Simulation summary

HSE predicts that CdO [Fm-3m] (+2% biaxial strain in the (001) plane) has a cell volume per atom of 13 Å³ per atom. As measured, unstrained CdO (Fm-3m) has a volume of 12.95 Å³/atom (diffraction).
PET-OMat-S (machine-learned potential) predicts that Li3Sn [Fm-3m] has a cell volume per atom of 18 Å³ per atom.
r²SCAN+SOC gives HfTi3N2 [P4mm] a cell volume per atom of 13 Å³ per atom.
r²SCAN-L predicts that CdMgTe2 [Amm2] has a cell volume per atom of 35 Å³ per atom.